GGA-PBEsol gives SnPbGe4S2Te4 (space group Cm) (+1.5% biaxial strain in the (001) plane) an energy relative to the unstrained cell of 2.282 meV/atom and a mean in-plane stress, positive in tension of 0.920 GPa.
r²SCAN predicts that Na3PS4 (space group Pmn21) has a volume of 25.8 Å³ per atom. In the lab, Na3PS4 (P-421c) shows a volume of 21.44 Å³/atom (300 K, diffraction).
WC gives Y2VPO8 (space group I-4m2) (remark: doubtful: it includes the strain energy of another functional's geometry) a formation energy of -3.13 eV per atom.
r2SCAN+SOC gives CdSnSiO5 (space group C2/c) (-0.8% uniaxial strain along [001]) an energy relative to the unstrained cell of 0.456 meV/atom and a uniaxial stress, positive in tension of -1.500 GPa.
optB86b-vdW gives Ga4Al2N4SbP (space group Cm) (remark: doubtful: it includes the strain energy of another functional's geometry) a formation energy of -0.40 eV per atom.
DD-r2SCANH gives CN2OS2 (space group P212121) (at 4 GPa) a calculated band gap of 4.00 eV.
vdW-DF3-opt1 predicts that ordered Ba0.5Ca0.5As (space group P-6m2) (remark: without LO-TO splitting) has a highest zone-center phonon frequency of 220 cm⁻¹.
r²SCAN gives hexagonal-diamond germanium (space group P63/mmc) (+2% uniaxial strain along [1-100]) a volume of 23.1 Å³ per atom. When unstrained Ge (Fd-3m) is measured, the volume is 22.63 Å³/atom (diffraction).
PET-OMat-S (machine-learned potential) predicts that Y2VIr3 (space group R-3m) has a volume of 18.0 Å³ per atom.
PET-OMat-S (machine-learned potential) predicts that CsHg2 (space group Imma) (remark: doubtful: it relaxed to a cell whose proportions differ from the given one's by over 8%) has a lowest optical phonon at the zone centre (negative if imaginary) of 18.30 cm⁻¹.
r2SCAN+D3(BJ) gives gallium monotelluride (space group R-3m) (+0.75% uniaxial strain along [11-20]) a volume of 30.6 Å³ per atom. Measurements on unstrained GaTe (C2/m) find a volume of 29.94 Å³/atom (diffraction).
PBEsol+SOC gives CsErS2 (space group R-3m) (-2.4% biaxial strain in the (0001) plane) a largest spin moment on one atom of 2.620 μB and a largest orbital moment on one atom, in size of 4.078 μB.
HSE gives normal spinel Mg2SnO4 (space group Fd-3m) (remark: doubtful: it includes the strain energy of another functional's geometry) a formation energy of -2.35 eV per atom.
PET-MAD-S 1.6 (machine-learned potential) predicts that LaSnSbO6 (space group P312) has a shear modulus (Hill average) of 59.52 GPa, a Young's modulus (Hill average) of 155.4 GPa, an elastic constant C11 of 256.4 GPa, an elastic constant C12 of 124.2 GPa, an elastic constant C13 of 85.79 GPa and an elastic constant C33 of 151.5 GPa.
PET-OMat-S (machine-learned potential) gives ZrTiTa2Si2 (space group P4mm) a highest zone-centre vibration of the computed cell of 374.8 cm⁻¹ and an energy of mixing from ZrTaSi and TiTaSi in the P4/nmm structure of 11.46 meV/atom.
GGA-PBEsol predicts that In2AlPSb2 (space group P3m1) (remark: without LO-TO splitting) has a highest zone-center phonon frequency of 407 cm⁻¹.
r²SCAN predicts that Hg3ZnSe4 (space group R3m) (-1% biaxial strain in the (11-20) plane) has a lattice constant a of 4.249 Å, a lattice constant c of 41.79 Å, a density of 7.419 g/cm³, a mean distance to the nearest neighbour of 2.577 Å, a shortest distance from Hg to its first shell of neighbours of 2.638 Å and a longest distance from Hg to its first shell of neighbours of 2.656 Å.
HSE predicts that Cu3Au-type Pt3In (+0.75% uniaxial strain along [111]) has a density of states within about 0.2 eV of the Fermi level of 0.594 states/eV per atom, a mean Fermi velocity of 4.947 10⁵ m/s, an energy relative to the unstrained cell of 0.555 meV/atom and a uniaxial stress, positive in tension of 1.613 GPa.
rev-vdW-DF2 predicts that Mn5As (space group Cmmm) (on the lattice of Co5As) (remark: doubtful) has a density of states within about 0.2 eV of the Fermi level of 0.931 states/eV per atom, a spin polarisation near the Fermi level of 5.90 % and a largest spin moment on one atom of 2.092 μB.
HSE gives Ta2Nb2C3 (space group R3m) a calculated band gap of 0.00 eV.
r²SCAN predicts that K2Mg2AsP (space group P21/m) (2 + 2 superlattice) has a mean distance from P to its 4 nearest neighbours of 2.630 Å and a mean distance from As to its 4 nearest neighbours of 2.703 Å.
PBEsol+U gives MnSnF6 (space group Fm-3m) (remark: not the ground state) a net magnetic moment of 0.62 μB per atom.
DFT-LDA predicts that InGa2NAs2 (space group Imm2) (+3.38% shear strain between [100] and [001]) has a density of states within about 0.2 eV of the Fermi level of 0.085 states/eV per atom.
r²SCAN gives Ba2CaPbSe4 (space group P2/m) a volume of 32.1 Å³ per atom.